Calculated properties

## Mo₂W₅C₇ (Cm), +3.6% strain applied along the [001] axis
r2SCAN results
cell volume per atom: 10.6 Å3/atom

## Ni₃CoGeSi₃ (Pm)
MACE-MPA-0 (machine-learned potential) results
cell volume per atom: 12.3 Å3/atom

## MnZnTe2 (R-3m)
PBEsol results
cell volume per atom: 22.1 Å3/atom

## Cu₅Ni₃ (Cm)
PBEsol results
cell volume per atom: 11.0 Å3/atom

## TiSc₃N₄ (Pm3̄m), (110) plane strained biaxially by -0.75%
PBE results
cell volume per atom: 10.8 Å3/atom

## HfSiO₄ (hafnium silicate) (Cmmm), (001) plane strained biaxially by -2%
PBE results
cell volume per atom: 10.1 Å3/atom
lab value: unstrained HfSiO4 (I41/amd): volume 10.73 Å³/atom (diffraction)

## Cu₃Ni (Cmme)
EAM (force field) results
remark: doubtful: it relaxed to a cell whose proportions differ from the given one's by over 8%
cell volume per atom: 12.2 Å3/atom

## Ti₂PbCaO₆ (P4/mmm)
CHGNet 0.3.0 (machine-learned potential) results
cell volume per atom: 12.1 Å3/atom

## Bi₂HfSrSb₄ (P4/mmm)
PET-MAD-S 1.6 (machine-learned potential) results
cell volume per atom: 28.1 Å3/atom

## Ni₉Fe (P6̄m2)
PET-OMat-S (machine-learned potential) results
cell volume per atom: 10.9 Å3/atom

## MgZn4O5 (Cm)
r2SCAN results
cell volume per atom: 11.8 Å3/atom

## rock-salt CsH (Fm-3m)
MACE-MPA-0 (machine-learned potential) results
cell volume per atom: 32.0 Å3/atom
lab value: volume 32.40 Å³/atom (diffraction)

## B1 zirconium nitride, +1% strain applied along the [001] axis
PBE results
cell volume per atom: 12.2 Å3/atom
lab value: unstrained ZrN (Fm-3m): volume 11.99 Å³/atom (diffraction)

## MoWGeSi₃ (Cm)
PBE results
cell volume per atom: 14.2 Å3/atom

## Pt₂As (P4/nmm)
SevenNet-l3i5 (machine-learned potential) results
remark: doubtful: it relaxed to a cell whose proportions differ from the given one's by over 8%
cell volume per atom: 17.6 Å3/atom

## InS (indium monosulfide) (I4/mcm), pressurized to 2 GPa
MACE-MPA-0 (machine-learned potential) results
cell volume per atom: 25.2 Å3/atom
lab value: InS (Pnnm) at ambient pressure: volume 23.29 Å³/atom (diffraction)

## Ti₂Y₂O₃S₃ (P4̄m2)
PBEsol results
cell volume per atom: 16.6 Å3/atom

## SiSn (P6₃mc)
LDA results
cell volume per atom: 25.9 Å3/atom

## Ga₁₂FeEr₄ (Im3̄m)
PBE results
cell volume per atom: 18.4 Å3/atom
lab value: volume 17.88 Å³/atom (298 K, diffraction)

## PbAg₂GeO₄ (Ama2)
MACE-MPA-0 (machine-learned potential) results
cell volume per atom: 16.0 Å3/atom

## SbVSe₄ (P6̄m2)
PBE+D3(BJ) results
cell volume per atom: 22.3 Å3/atom

## Mg₄Pb₄S₇Se (Cm), (100) plane strained biaxially by +0.5%
PBEsol results
cell volume per atom: 27.0 Å3/atom

## SnGe₃Si₁₂ (R3m), (0001) plane strained biaxially by +0.75%
PBEsol results
cell volume per atom: 21.5 Å3/atom

## Mg2Cd2STe3 (Pmm2)
PBEsol results
cell volume per atom: 30.9 Å3/atom